## BaCuIn₂ (space group Cmcm)
r2SCAN results
volume: 27.2 Å³/atom

## CuSiF₆·4H₂O (space group P2₁/c)
r2SCAN+rVV10 results
volume: 8.6 Å³/atom
lab value: volume 8.87 Å³/atom (296 K, diffraction)